Simulation summary

## O6 Pb1 Sr1 Ti2 (I4mm, tetragonal)
HSE03 results
calculated band gap E$_g$: 2.96 eV
lab value: Pb0.5Sr0.5TiO3 (alloy): optical gap = 3.55 eV (film)

## Al2 As1 In4 P3 Sb2 (Cm, monoclinic)
vdW-DF-cx results
volume: 27.5 Å^3/atom

## Ge3 Pt1 S1 Se3 (R3m, rhombohedral)
DFT-PBE results
volume: 20.6 Å^3/atom

## Mo1 N2 W1 (P3m1, trigonal)
WC results
average DOS within approximately ±0.4 eV of the Fermi level: 0.398 states/eV per atom

## MoVSe4, sheet
DFT (LDA) results
magnetic moment per atom: 0.00 Bohr magnetons per atom

## Al2 Co1 Ni1 (P4/mmm, tetragonal), -1.2% biaxial strain in the (110) plane
DFT-PBEsol results
average DOS within approximately ±0.2 eV of the Fermi level: 0.612 states/eV per atom
average Fermi velocity: 4.086 10⁵ m/s
spin polarisation of the electronic states near the Fermi level: 2.79 %
max. atomic spin moment m$_s$: 0.209 μB
strain energy: 1.361 meV/atom
mean in-plane normal stress in the tension-positive convention: -1.226 GPa

## wurtzite indium antimonide
DFT-PBE results
volume: 36.2 Å^3/atom
lab value: InSb (F-43m): volume = 33.98 Å³/atom (diffraction)

## zinc selenide (ZnSe) (P4/nmm, tetragonal)
PBE+D3(BJ) results
incompressibility: 31 GPa
lab value: ZnSe (zincblende, F-43m): bulk modulus = 64.7 GPa (low-temperature limit)

## Cd1 Mn1 O2 (Pmmm, orthorhombic)
DFT-PBE results
lattice constant a: 3.253 Å
unit-cell parameter b: 3.289 Å
unit cell dimension c: 4.655 Å
ρ: 6.647 g/cm³
average nearest-neighbor distance: 2.313 Å

## InGaN2 (R-3m), at 16 GPa
r2SCAN+D3(BJ) results
remark: without LO-TO splitting
ω$_{max}$(Γ): 662 cm⁻¹

## C3 Ge1 Si2 (P3m1, trigonal)
DFT-PBE results
calculated lowest direct bandgap: 3.084 eV

## Al1 As2 In3 Sb2 (Pm, monoclinic)
PET-OMAD-S (machine-learned potential) results
arithmetic mean of the Voigt and Reuss shear moduli: 23.42 GPa
isotropic Young's modulus in the Voigt–Reuss–Hill (VRH) scheme: 60.68 GPa

## Cr1 Nb2 Se4 (C2/m, monoclinic), +2% uniaxial strain along [100]
GFN1-xTB (tight binding) results
average DOS within approximately ±0.2 eV of the Fermi level: 1.732 states/eV per atom
strain energy: 2.516 meV/atom
uniaxial stress (+ tensile, − compressive): 2.390 GPa

## Ag6Cr2O8BrCl (P4mm)
PBE0 results
calculated band gap E$_g$: 2.51 eV

## Mo1 O12 W3 (Pmm2, orthorhombic), -1.6% biaxial strain in the (001) plane
DFT-r2SCAN results
volume: 13.8 Å^3/atom

## Al1 Ga2 In1 Sb4 (R3m, rhombohedral), +1.5% uniaxial strain along [0001]
DFT-PBEsol results
calculated band gap E$_g$: 0.00 eV

## Ba1 O6 Pb1 Zr2 (Pmm2, orthorhombic), +3% uniaxial strain along [001]
vdW-DF results
volume: 15.8 Å^3/atom

## InAl3O6 (Cm), +2.4% biaxial strain in the (010) plane
MACE-MPA-0 (machine-learned potential) results
volume: 11.3 Å^3/atom

## InAl2P3 (P3m1)
DFT-PBEsol results
single-crystal elastic constant C33: 152.1 GPa
single-crystal elastic constant C44: 35.34 GPa
ν$_{VRH}$: 0.282
empirically estimated Vickers hardness: 6.098 GPa
longitudinal wave velocity of the polycrystalline aggregate: 6.362 km s⁻¹
transverse wave speed c$_T$ in a polycrystalline solid: 3.504 km s⁻¹

## rock-salt TiN (Fm-3m)
optB88-vdW results
single-crystal elastic constant C44: 167.3 GPa
ν$_{VRH}$: 0.225
longitudinal wave velocity of the polycrystalline aggregate: 10.01 km s⁻¹
transverse wave speed c$_T$ in a polycrystalline solid: 5.959 km s⁻¹
Debye temperature Θ$_D$ from the average sound velocity: 925.1 K
lab value: C44 = 163 GPa (cubic), Poisson's ratio = 0.19 (cubic), longitudinal speed of sound = 9.4 km/s (Brillouin scattering), transverse speed of sound = 5.72 km/s (Brillouin scattering), Debye temperature = 636 K (B1, calorimetric, computed per mole of metal atoms only, low-temperature specific heat)

## Pb5SSe4 (Immm)
PET-MAD-S 1.6 (machine-learned potential) results
E$_{form}$: -0.69 eV per atom

## K1 La1 O6 Ti2 (P4/mmm, tetragonal)
WC results
remark: doubtful
electron effective mass m*: 0.60 m_0

## SnGe (F-43m)
DFT-PBE results
ρ: 5.318 g/cm³
average nearest-neighbor distance: 2.687 Å
lattice constant a: 6.206 Å
minimum distance from Sn to any other atom: 2.687 Å

## C1 Mo1 Ti1 (P3m1, trigonal)
SevenNet-l3i5 (machine-learned potential) results
single-crystal elastic constant C44: 80.39 GPa
ν$_{VRH}$: 0.322
longitudinal wave velocity of the polycrystalline aggregate: 6.803 km s⁻¹
transverse wave speed c$_T$ in a polycrystalline solid: 3.488 km s⁻¹
Debye temperature Θ$_D$ from the average sound velocity: 498.6 K

## Cd2 Ge1 O6 Sn1 (R3, rhombohedral)
revPBE results
electron effective mass m*: 0.15 m_0

## Br2 Cu1 F2 Sc1 (P4mm, tetragonal)
DFT (LDA) results
remark: doubtful: it includes the strain energy of another functional's geometry
E$_{form}$: -2.30 eV per atom

## Cr2 Cs3 F9 (P6$_3$/mmc, hexagonal)
PBE+U results
lattice constant a: 6.397 Å
unit cell dimension c: 15.57 Å

## N2 Sc1 Y1 (P4/mmm, tetragonal), -4.5% uniaxial strain along [100]
DFT-PBEsol results
strain energy: 29.51 meV/atom
uniaxial stress (+ tensile, − compressive): -16.47 GPa

## F7 Fe1 Hg1 Na2 (Ima2, orthorhombic)
PBE+U results
lattice constant a: 11.05 Å
unit-cell parameter b: 7.775 Å
unit cell dimension c: 7.917 Å

## Ge1 O6 Si2 (C2, monoclinic), +1% uniaxial strain along [001]
HSE06@PBE results
calculated band gap E$_g$: 6.46 eV

## Ge4 S1 Se2 Te1 (Pm, monoclinic), -1% uniaxial strain along [010]
PBE0@PBE results
calculated lowest direct bandgap: 1.829 eV

## Cu3Zn3OS5 (P3m1)
PBE+D3(BJ) results
volume: 17.4 Å^3/atom